| compound | symmetry | case | lab value | method | remark | result |
|---|---|---|---|---|---|---|
| Mg2CdWO6 | R3 | - | - | DFT-HSE06 | - | calculated smallest direct band-gap energy E$_{g}$,dir 4.38 eV |
| ZrGe$_{2}$O$_{6}$ | P4$_{2}$/mnm, No. 136 | spin-paired calculation | - | DFT-r2SCAN | - | calculated smallest direct band-gap energy E$_{g}$,dir 3.21 eV |
| NaPrF4 | P1 | - | - | DFT-HSE06 | 4f levels left out | calculated smallest direct band-gap energy E$_{g}$,dir 9.59 eV |
| NaLuO$_{2}$ | R$\bar{3}$m, No. 166 | - | - | DFT-HSE06 | - | calculated smallest direct band-gap energy E$_{g}$,dir 5.69 eV |
| Ba7MgW8O32 | P1 | - | - | B3LYP | - | calculated smallest direct band-gap energy E$_{g}$,dir 6.34 eV; density 6.00 g/cm³; E$_{compound}$ − E$_{competing}$ phases 28 meV atom⁻¹ |
| Li$_{2}$Ba$_{2}$CeO$_{5}$ | C2/m, No. 12 | - | - | DFT-HSE06 | - | calculated smallest direct band-gap energy E$_{g}$,dir 4.31 eV; density 5.64 g/cm³; E$_{compound}$ − E$_{competing}$ phases 5 meV atom⁻¹ |
| β-Hf$_{2}$O(PO$_{4}$)$_{2}$ | - | - | - | DFT-HSE06 | - | calculated smallest direct band-gap energy E$_{g}$,dir 6.89 eV; calculated electronic band gap E$_{g}$ with SOC included 6.71 eV |
| CuIn$_{3}$Se$_{5}$ | C222$_{1}$, No. 20 | - | CuIn3Se5 (phase not stated): band gap 1.21 eV (ordered vacancy compound, depends on preparation) | DFT-HSE06 | - | calculated smallest direct band-gap energy E$_{g}$,dir 0.90 eV; calculated electronic band gap E$_{g}$ with SOC included 0.85 eV; density 5.39 g/cm³; E$_{compound}$ − E$_{competing}$ phases 7 meV atom⁻¹ |
| wurtzite-derived Zn$_{2}$SbN$_{3}$ | Cmc2$_{1}$, No. 36 | - | Zn2SbN3 (alloy, P63mc): band gap 1.55 eV (film, 4.25 K, near-band-edge photoluminescence) | DFT-HSE06 | - | calculated smallest direct band-gap energy E$_{g}$,dir 1.51 eV |
| BaTaO$_{2}$N | P4/mmm, No. 123 | - | BaTaO2N (cubic perovskite, Pm-3m): band gap 1.8 eV (powder, diffuse reflectance) | DFT-HSE06 | - | calculated smallest direct band-gap energy E$_{g}$,dir 1.55 eV; calculated electronic band gap E$_{g}$ with SOC included 1.44 eV |
| zircon-type YVO$_{4}$ | - | - | band gap 3.8 eV, band gap 3.7 eV (phosphor host, Eu activated) | DFT-HSE06 | - | calculated smallest direct band-gap energy E$_{g}$,dir 4.49 eV; calculated electronic band gap E$_{g}$ with SOC included 4.49 eV |
| Bi$_{3}$SbTe$_{6}$ | R$\bar{3}$m, No. 166 | - | - | r2SCAN+rVV10 | - | calculated smallest direct band-gap energy E$_{g}$,dir 0.56 eV |